{"formula": "ZnCu4Ca2Ge3", "sg": "P-4m2, No. 115", "case": "neutral Zn-on-Cu antisite (Zn_Cu) (site 2 of 3), 30-atom supercell, referenced to the pure elements", "xc": "DFT-PBEsol", "formation energy [eV]": -0.07}
{"formula": "PtTa(110) surface", "sg": "Pmma, No. 51", "case": "9.5-Å-thick slab", "xc": "DFT-PBEsol", "density of states within about 0.2 eV of the Fermi level [states/eV per atom]": 0.960}
{"formula": "BiMgO3(11-20) surface", "sg": "R-3, No. 148", "case": "5.6-Å-thick slab", "xc": "HISS+SOC", "computed smallest direct gap [eV]": 3.721}
{"formula": "CuGeO3", "case": "substitutional Li impurity at the Cu site (Li_Cu) in a sheet, on 1 of 6 sublattice sites", "xc": "BLYP", "net spin moment of the cell [μB]": 4, "largest spin moment on one atom [μB]": 0.565}
{"formula": "CoRh2Se4", "sg": "Fd-3m", "xc": "SevenNet-0 (machine-learned potential)", "bulk modulus [GPa]": 85}
{"formula": "BiInTi6", "sg": "Amm2, No. 38", "case": "neutral vacancy on the Ti sublattice (V_Ti) (site 4 of 4), 32 atoms/cell", "xc": "DFT-HSE06", "remark": "doubtful: the average over energy may be far from the value at the Fermi level itself, and can even change the other way", "density of states within about 0.4 eV of the Fermi level [states/eV per atom]": 0.783}
{"formula": "RuNiLaGe2", "sg": "I-4m2, No. 119", "xc": "vdW-DF-C09", "density of states within about 0.4 eV of the Fermi level [states/eV per atom]": 0.669}
{"formula": "V3Ag2S6Te(10-10) surface", "sg": "P-62m, No. 189", "case": "9.4-Å-thick slab", "xc": "SevenNet-0 (machine-learned potential)", "surface energy [J/m²]": 0.65}
{"formula": "Ba2Zn2O2SeTe", "sg": "P3m1", "xc": "DFT-PBEsol", "formation energy [eV per atom]": -1.72}
{"formula": "Nb2SrBa3O9", "sg": "P-3m1, No. 164", "case": "substitutional Lu impurity at the Ba site (Lu_Ba) (12-fold site), on 1 of 9 sublattice sites", "xc": "DFT-PBEsol", "remark": "doubtful: the cell's symmetry or starting geometry may have kept it from a lower structure", "substitution energy [eV]": 1.50}
{"formula": "PtSi2(001) surface", "sg": "Pnnm, No. 58", "case": "12.5-Å-thick slab", "xc": "TM", "density of states within about 0.2 eV of the Fermi level [states/eV per atom]": 0.514}
{"formula": "Pt2TiZrSi2(010) surface", "sg": "Pmc21, No. 26", "case": "14.9-Å-thick slab", "xc": "r2SCAN+SOC", "work function [eV]": 3.87}
{"formula": "AlZnFe2", "sg": "I4/mmm, No. 139", "case": "substitutional Hg impurity at the Zn site (Hg_Zn), on 1 of 9 sublattice sites", "xc": "vdW-DF", "remark": "doubtful: it includes the strain energy of another functional's geometry", "substitution energy [eV]": 1.23}
{"formula": "GaBNP(11-20) surface", "sg": "P3m1, No. 156", "case": "9.5-Å-thick slab", "xc": "DFT-PBEsol", "surface energy [J/m²]": 1.13}
{"formula": "PdSrP(11-20) surface", "sg": "P63/mmc, No. 194", "case": "6.1-Å-thick slab", "xc": "DFT-PBEsol", "computed band gap [eV]": 0.00}
{"formula": "Ba2V2Ni2AsP3", "sg": "C2", "xc": "DFT-r2SCAN", "volume [Å³ per atom]": 19.9}
{"formula": "Al3Pd(100) surface", "sg": "Pnma, No. 62", "case": "13.4-Å-thick slab", "xc": "BEEF-vdW", "computed band gap [eV]": 0.00}
{"formula": "MnSnAgTe3(010) surface", "sg": "P21/m, No. 11", "case": "8.1-Å-thick slab", "xc": "DFT-r2SCAN", "work function [eV]": 4.99}
{"formula": "SnFe8Ta3", "sg": "R3m, No. 160", "xc": "PET-OMat-S (machine-learned potential)", "formation energy [eV per atom]": -0.16}
{"formula": "SrO6Br2", "sg": "Cc", "case": "N substituting for O (site 6 of 6), 1 in 24", "xc": "DD-RSH-CAM", "remark": "doubtful", "computed widest gap near the Fermi level [eV]": 5.251}
{"formula": "Zn2IrRuMg2", "sg": "Pm, No. 6", "xc": "DFT-r2SCAN", "density of states within about 0.4 eV of the Fermi level [states/eV per atom]": 0.419, "spin polarisation near the Fermi level [%]": -19.01, "largest spin moment on one atom [μB]": 0.789}
{"formula": "SnNbTa(100) surface", "sg": "I4mm, No. 107", "case": "5.3-Å-thick slab", "xc": "DFT-r2SCAN", "density of states within about 0.2 eV of the Fermi level [states/eV per atom]": 0.868}
{"formula": "SnPd2Se3", "sg": "P-3, No. 147", "xc": "optB88-vdW", "density of states within about 0.4 eV of the Fermi level [states/eV per atom]": 0.501}
{"formula": "Cd2BaK2Te4", "sg": "C2/m, No. 12", "xc": "DFT-PBEsol", "remark": "without LO-TO splitting", "highest zone-center phonon [cm⁻¹]": 160}
{"formula": "chalcopyrite InAgTe2", "measured": "band gap = 1.0 eV (approximate)", "xc": "HSE06@PBE", "computed band gap [eV]": 0.86}
{"formula": "Re2SeTe3", "sg": "P-1", "case": "sheet, 1 layer", "xc": "rev-vdW-DF2", "computed smallest direct gap [eV]": 1.178}
{"formula": "LaGa2Si2", "sg": "P-3m1", "case": "(11-20) surface, 12.8 Å film", "xc": "DFT-HSE06", "work function [eV]": 3.72}
{"formula": "fergusonite YNbO4", "sg": "C2/c", "case": "Rh substituting for Nb, 1 in 4", "measured": "undoped YNbO4 (C2/c): band gap = 4.1 eV (powder, absorption edge and luminescence excitation)", "xc": "DD-r2SCANH", "remark": "doubtful", "computed widest gap near the Fermi level [eV]": 2.530}
{"formula": "FeAg2GeSe4", "sg": "Pm, No. 6", "case": "substitutional Al impurity at the Ge site (Al_Ge), on 1 of 4 sublattice sites", "xc": "SOGGA", "remark": "doubtful: it includes the strain energy of another functional's geometry", "substitution energy [eV]": -1.27}
{"formula": "SrTe2(100) surface", "sg": "I4/mcm, No. 140", "case": "6.9-Å-thick slab", "xc": "PBEsol+D3", "ionization energy [eV]": 5.14}
{"formula": "MgCd2Zn3S6", "sg": "Cm", "case": "neutral F interstitial, 36-atom cell, from the pure elements", "xc": "SOGGA", "remark": "doubtful: it includes the strain energy of another functional's geometry", "formation energy [eV]": -2.07}
{"formula": "Zr4NbZn5", "sg": "P4/mmm", "case": "(110) surface, 4.8 Å film", "xc": "optB88-vdW", "density of states within about 0.2 eV of the Fermi level [states/eV per atom]": 1.201}